First-principles data

1. monoclinic InGa<sub>3</sub>Al<sub>2</sub>N<sub>6</sub> (#6): r²SCAN calculated smallest valence-to-conduction band gap at the same k-point 1.889 eV
2. orthorhombic BaVOF<sub>4</sub> (#43): PBE+U largest local magnetic moment (spin contribution) 1.070 μ_B
3. tetragonal Sr<sub>3</sub>Zr<sub>2</sub>SnO<sub>9</sub> (#123), on the lattice of Sr3Ti2SnO9: GGA-PBE conduction-band effective mass 0.50 m_e
4. wurtzite boron nitride: PBE+D3 mean electronic dielectric constant ε<sub>∞</sub> 4.545 [experiment: BN (cubic, F-43m): electronic permittivity 4.5 (300 K)]
5. MnP-type FeAs (Pnma), -0.75% biaxial strain in the (100) plane: SevenNet-l3i5 (machine-learned potential) atomic volume 13.4 Å³ per atom [experiment: unstrained FeAs (Pnma): volume 13.81 Å³/atom (diffraction)]
6. rhombohedral ordered HgS<sub>0.6</sub>Se<sub>0.4</sub> (#166): GGA-PBEsol (remark: doubtful) density of states within about 0.2 eV of the Fermi energy 0.352 states/eV per atom
7. orthorhombic NbAl (#65): GGA-PBEsol compression modulus 151 GPa
8. PdNi2 (Immm): SevenNet-l3i5 (machine-learned potential) (remark: without LO-TO splitting) top zone-centre optical mode 215 cm-1
9. trigonal BAlN<sub>2</sub> (#156): GGA-PBE (remark: doubtful: it includes the strain energy of another functional's geometry) ΔE (vs. C2 phase) 129.9 meV atom⁻¹
10. tetragonal TiBiAl<sub>2</sub>O<sub>6</sub> (#123): MACE-MPA-0 (machine-learned potential) softest optical mode frequency at q = 0 (negative if unstable) -286.9 cm-1
11. rhombohedral PdCoOSe (#160), +1.5% uniaxial strain along [0001], other dimensions held: r²SCAN density of states within about 0.2 eV of the Fermi energy 0.495 states/eV per atom, mean Fermi speed 2.636 10⁵ m/s
12. FeSi-type ruthenium monosilicide (#198), -0.75% biaxial strain in the (001) plane: CHGNet 0.3.0 (machine-learned potential) strain energy per atom -0.820 meV atom⁻¹, mean in-plane stress (negative in compression) 0.752 GPa
13. tetragonal LaRh<sub>2</sub>As<sub>2</sub> (#129), -1.5% biaxial strain in the (001) plane: LAK density of states within about 0.2 eV of the Fermi energy 0.544 states/eV per atom
14. HgZnS2 (P3m1): Stillinger-Weber (force field) isotropic shear modulus μ (Hill approximation) 27.91 GPa, isotropic Young's modulus in the Voigt–Reuss–Hill (VRH) scheme 75.48 GPa, elastic stiffness coefficient c<sub>11</sub> 129.2 GPa, elastic stiffness coefficient c<sub>12</sub> 66.56 GPa, elastic stiffness coefficient c<sub>13</sub> 61.99 GPa, elastic stiffness coefficient c<sub>33</sub> 126.9 GPa
15. romarchite (tin(II) oxide), -2.4% biaxial strain in the (001) plane: PBE+D3(BJ) strain perpendicular to the (001) plane 1.417 %
16. orthorhombic TiTa<sub>2</sub>Si<sub>6</sub> (#21), -3% uniaxial strain along [010]: GGA-PBE atomic volume 14.2 Å³ per atom